Calculated properties

(110)-oriented tetragonal RuNi surface [No. 123], 16.5 Å film
functional: PW91
remark: doubtful: it includes the strain energy of another functional's geometry
surface energy: 2.49 J/m²

Au3CuSn4 [C2/m]
functional: GGA-PBE
formation energy: -0.15 eV per atom

(11-20)-oriented trigonal Cd4As2S surface [No. 156], 11.1 Å film
functional: GGA-PBEsol
ionization energy: 4.96 eV

monoclinic SnPtS2Te2 [No. 8], neutral Sn_Te center (site 1 of 3), 24-atom cell, from the pure elements
functional: GGA-PBEsol
formation energy: 0.25 eV

Zn6S5Se [P3m1], neutral S vacancy (site 5 of 5), 36-atom cell
functional: HSE06@PBE
calculated widest gap near the Fermi level: 2.510 eV
calculated gap between filled and empty levels: 2.510 eV

rhombohedral La2BiAlO6 [No. 148]
functional: DFT-LDA
volume: 13.4 Å³ per atom

orthorhombic GaAlO3 [No. 31]
functional: HSEsol
calculated smallest direct gap: 4.237 eV
experimental value: GaAlO3 (alloy, R-3c): band gap 6.45 eV (film, XPS energy-loss onset)

ScAlN2 [R3m], neutral F interstitial, 28-atom cell, from the pure elements
functional: PW91
remark: doubtful: it includes the strain energy of another functional's geometry
formation energy: -0.78 eV